Simulation summary

PET-MAD-S 1.6 (machine-learned potential) run on Pb4Cd2Se5Te in No. 164, +1.5% biaxial (0001) strain at constant perpendicular cell length finished: lowest optical phonon at the zone centre (negative if imaginary) = 17.97 cm⁻¹
optB88-vdW run on cinnabar-type HgTe, strained +1.2% in shear between [11-20] and [0001] finished: theoretical band gap = 0.38 eV [experiment: unstrained HgTe (F-43m): band gap 0 eV (a semimetal, at an unstated temperature)]
r2SCAN run on La3YS6 in No. 156, biaxially strained by -1% in the (11-20) plane finished: volume = 25.8 Å³ per atom
GFN1-xTB (tight binding) run on alpha-Ga2O3 in R-3c finished: volume = 10.4 Å³ per atom [experiment: Ga2O3 (C2/m): volume 10.44 Å³/atom (273 K, diffraction)]
r2SCAN run on tetragonal GeO2, biaxially strained by -2.25% in the (110) plane finished: static permittivity = 12.3 [experiment: unstrained GeO2 (P42/mnm): static permittivity 14.5 (single crystal, in the basal plane, infrared reflectance)]
PBEsol run on ZrTiMoPd in No. 216 finished: lowest optical phonon at the zone centre (negative if imaginary) = 174.7 cm⁻¹, electron-phonon coupling constant λ = 0.135, electrons' mean free path at 300 K = 14.22 nm
r2SCAN run on Si2Se2SO in No. 5 finished: mean electronic relative permittivity = 4.572, long-wavelength refractive index (mean over directions) = 2.138
LDA run on Cd2Cl3Br in Pmm2 finished: mean electron mass = 0.30 electron masses
Tersoff (force field) run on ZnO in No. 156, biaxially strained by -1.2% in the (0001) plane finished: volume = 11.6 Å³ per atom [experiment: unstrained ZnO (P63mc): volume 11.90 Å³/atom (293 K, diffraction)]
PBEsol run on Ir2ZnGa in No. 123 finished: bulk modulus = 244 GPa
PBEsol run on BaAg2As2 in I4/mmm, on the lattice of BaAg2Si2 finished: density of states within about 0.2 eV of the Fermi level = 0.340 states/eV per atom
LDA run on CaCoSn in No. 129 finished: volume = 20.7 Å³ per atom